Computed values

According to LMBJ, Al3B2As5 (space group Imm2) (-1.5% biaxial strain in the (100) plane) has a calculated smallest direct gap of 1.333 eV.
At the HSE06 hybrid DFT level, Cs5AgCl4 (space group I4/mmm) (-1.6% uniaxial strain along [001]) shows a calculated smallest direct gap of 1.898 eV, an energy relative to the unstrained cell of 0.886 meV/atom and a uniaxial stress, positive in tension of -0.398 GPa.
According to DFT-LDA, trigonal InAl₂N₃ (space group P3m1) (-3% axial strain in the [0001] direction) has a calculated smallest direct gap of 1.480 eV.
According to GW (G0W0 from PBE), rhombohedral HfSi₅C₆ (space group R3) ((0001) in-plane biaxial strain of -1.5%) has a calculated smallest direct gap of 2.835 eV.
According to DD-r2SCANH+SOC, monoclinic Na₂ThBr₂I₄ (space group C2/m) has a calculated smallest direct gap of 5.498 eV.
Experimentally, MgSiN2 (Pna21) has a smallest direct gap of 6.35 eV (film, optical transmittance). According to HSE06 hybrid DFT, chalcopyrite MgSiN₂ has a calculated smallest direct gap of 4.965 eV.
According to GW (G0W0 from HSE06), InSnS3 (space group P-31m) (on the lattice of InGeS3) has a calculated smallest direct gap of 2.221 eV.
Experimentally, unstrained BaO (NaCl type, Fm-3m) has a smallest direct gap of 3.98 eV (single crystal, 2 K, direct gap at X point). At the B3PW91 level, B8 BaO (+2% biaxial strain in (101̄0), no Poisson relaxation) shows a calculated smallest direct gap of 4.239 eV.
At the HSE06 hybrid DFT level, monoclinic ordered Hg₀.₂₅Zn₀.₅Cd₀.₂₅S₀.₂₅Se₀.₇₅ (space group Cm) (+1.5% biaxial strain in (001), no Poisson relaxation) shows a calculated smallest direct gap of 1.250 eV, an energy relative to the unstrained cell of 4.442 meV/atom and a mean in-plane stress, positive in tension of 1.826 GPa.
According to HSE06 hybrid DFT, Ge4SnSSe4 (space group R3m) (+1.5% uniaxial strain along [1-100]) has a calculated smallest direct gap of 0.634 eV, an energy relative to the unstrained cell of 0.970 meV/atom and a uniaxial stress, positive in tension of 0.844 GPa.
At the DFT-LDA level, trigonal CsNaSeF₆ (space group P312) ((0001) in-plane biaxial strain of +2%) shows a calculated smallest direct gap of 4.432 eV.
At the DFT-LDA level, InGa2N3 (space group I-4m2) shows a calculated smallest direct gap of 0.729 eV.